## CsNaTe (P4/nmm)
rSCAN results
energy of formation: -1.20 eV/atom

## orthorhombic MnPtPdNi (#47)
vdW-DF2 results
density of states within about 0.4 eV of the Fermi level: 0.867 states/eV per atom
spin polarisation near the Fermi level: 0.10 %
largest spin moment on one atom: 3.652 μB

## rhombohedral BaSrCuO2Br (#166), 2/2 SL
PBE+D3(BJ) results
remark: doubtful: it includes the strain energy of another functional's geometry
energy of formation: -2.10 eV/atom

## hexagonal HfGe (#194)
SCAN results
remark: doubtful: it includes the strain energy of another functional's geometry
energy of formation: -0.53 eV/atom

## AgAuTl2O4 (P-6m2)
DFT-PBEsol results
volume: 16.2 Å³/atom

## WSeTe, two-dimensional (2D) nanosheet, 180°-twisted bilayer, Te-on-W stacking
DFT-HSE06 results
remark: doubtful
ionization energy: 5.68 eV

## hexagonal MoSiC2 (#186)
PET-OMat-S (machine-learned potential) results
energy of formation: 0.26 eV/atom

## monoclinic NaLiMgGeO4 (#12), 2/2 SL
DFT-PBEsol results
density: 4.070 g/cm³
mean distance to the nearest neighbour: 1.988 Å
lattice constant a: 10.48 Å
lattice constant b: 2.953 Å
lattice constant c: 10.29 Å
β of the conventional cell: 102.0 °

## Fe2Co2PdPtNi2 (R3m), 2 + 2 superlattice
DFT-PBE results
volume: 12.7 Å³/atom

## monoclinic ordered Ta0.5Nb0.5MoS4 (#6), 1/1 SL
r²SCAN+D3(BJ) results
density of states within about 0.4 eV of the Fermi level: 0.463 states/eV per atom

## trigonal TiNbCN (#156)
r²SCAN+rVV10 results
volume: 10.4 Å³/atom

## tetragonal Ni6GaGe (#123), 1/1 SL
DFT-PBE results
remark: doubtful
density of states within about 0.4 eV of the Fermi level: 0.761 states/eV per atom
spin polarisation near the Fermi level: -25.20 %

## 4H hexagonal Ag
DFT-PBE results
lattice constant a: 2.919 Å
lattice constant c: 9.669 Å
density: 10.04 g/cm³
mean distance to the nearest neighbour: 2.919 Å
mean distance from Ag to its 12 nearest neighbours: 2.933 Å
expt.: a = 2.886, c = 10 Å (diffraction); Ag (Fm-3m): density = 10.5 g/cm³ (bulk)

## trigonal ordered TiMo0.5W0.5SeS (#156), 1/1 SL
PET-OMAD-S (machine-learned potential) results
volume: 15.0 Å³/atom

## tetragonal ordered PbSe0.5S0.5 (#129), 2/2 SL
PW91 results
calculated band gap: 0.50 eV
expt.: PbSe0.5S0.5 (alloy, Fm-3m): band gap = 0.33 eV (300 K)

## RuRhNi2 (P3m1)
PET-OMat-S (machine-learned potential) results
shear modulus (Hill average): 92.91 GPa
Young's modulus (Hill average): 245.4 GPa
elastic constant C11: 377.5 GPa
elastic constant C12: 164.8 GPa
elastic constant C13: 149.4 GPa
elastic constant C33: 372.9 GPa

## WSe2, two-dimensional (2D) nanosheet, parallel-stacked bilayer, Se on top of W
PBE+D3(BJ) results
binding energy of the two layers: 0.554 J/m²

## PbBr2, two-dimensional (2D) nanosheet, parallel-stacked bilayer, Br on top of Pb
HSE06@PBE results
electron affinity: 4.00 eV

## hexagonal LaThAg4 (#191), 1/1 SL
DFT-PBEsol results
density of states within about 0.4 eV of the Fermi level: 0.772 states/eV per atom
shear modulus (Hill average): 27.87 GPa
Young's modulus (Hill average): 74.30 GPa
elastic constant C11: 140.6 GPa
elastic constant C12: 80.73 GPa
elastic constant C13: 52.00 GPa

## tetragonal Ga3P2As (#115)
PBEsol+D3(BJ) results
energy of formation: -0.31 eV/atom

## tetragonal ScNbRuFe (#99)
DFT (LDA) results
remark: doubtful: it includes the strain energy of another functional's geometry
energy of formation: -0.37 eV/atom

## monoclinic ordered GeS0.25Se0.75 (#6)
GW (G₀W₀@PBE) results
calculated band gap: 1.05 eV
expt.: GeS0.25Se0.75 (alloy, Pnma): band gap = 1.27 eV (nanostructure, diffuse reflectance)

## TiNbCuRuAl4 (Pmm2), 1 + 1 superlattice
DFT-PBE results
energy of formation: -0.31 eV/atom

## PtSe2, two-dimensional (2D) nanosheet, bilayer, 0° twist, Se atop Se
HSE06@PBE results
calculated band gap: 1.35 eV